Simulation summary

Experimentally, Sr4V2O4(Se2O5)(SeO3)4 (Fdd2) has a volume of 14.90 Å³/atom (296 K, diffraction).
Task: estimate the DFT-r2SCAN result for Sr₄V₂O₄(Se₂O₅)(SeO₃)₄ (space group Fdd2).
Answer: volume 15 Å³ per atom